compound & space group & system & method & calculated smallest valence-to-conduction band gap at the same k-point [eV] & expt. \\
\hline
CuAu-ordered copper indium diselenide & - & - & PBEsol0 & 0.820 & CuInSe2 (chalcopyrite, I-42d): band gap = 1.04 eV (300 K) \\
Ba2YNbO6 & Fm-3m & - & WC & 3.058 & band gap = 3.8 eV (powder, diffuse reflectance) \\
Pb2SeS & - & sheet & GGA-PBE & 1.370 & - \\
ScGaN2 & P-4m2 & +3% uniaxial strain along [100] & GW (G0W0 from PBEsol) & 3.581 & - \\